Calculated properties

Crystal	Space group	Case	Method	Remark	Result	lab value
Ga3AlN2P2	Cm	-2.4% uniaxial strain along [010], other dimensions held	PET-OMat-S (machine-learned potential)	-	ΔE vs. the undeformed cell 6.042 meV atom⁻¹; applied uniaxial stress (σ > 0 for tension) -5.135 GPa	-
Mg₂AsTe₂	P6₃/mmc	-	PBE+D3(BJ)	doubtful	density of states within about 0.2 eV of the Fermi energy 0.684 states/eV per atom	-
InGa3Al2P6	R3	+1% uniaxial strain along [1-100]	HSE06@PBE	-	calculated band gap E_g 2.06 eV	-
MgSnS₂	I4mm	-	MACE-MPA-0+D3(BJ) (machine-learned potential)	-	average volume per atom 20.9 Å3/atom	-
ReMoW₂Se₈	P3m1	under 6 GPa pressure	PBE	-	density of states within about 0.4 eV of the Fermi energy 0.241 states/eV per atom; largest single-site spin moment (m_max) 0.000 μ_B	-
InCu7O4	C2/m	-2% biaxial strain in the (001) plane	MACE-MPA-0 (machine-learned potential)	-	lowest Γ-point phonon frequency excluding acoustic modes (imaginary reported as negative) 35.29 cm-1	-
Ga₆P₅As	P3m1	-	PBEsol	-	calculated E_g (direct) 0.969 eV	-
Ge₂SiC	P6̄m2	under 0.5 GPa pressure	LDA	-	lowest Γ-point phonon frequency excluding acoustic modes (imaginary reported as negative) -210.7 cm-1	-
AlCoNb	Amm2	under uniaxial strain of +0.5% in the [010] direction	PBEsol	-	distance from niobium to the furthest atom in its first coordination sphere 3.257 Å; average transverse strain -0.110 %	-
SiC	Cm	-	PBE	-	average volume per atom 10.6 Å3/atom	SiC (R3m): volume 10.35 Å³/atom (diffraction)
YAl3O6	R3	-	SevenNet-0 (machine-learned potential)	-	formation energy per atom -3.10 eV/atom	-
Zn₄SeO₇	F4̄3m	-	LDA	-	average volume per atom 12.0 Å3/atom	-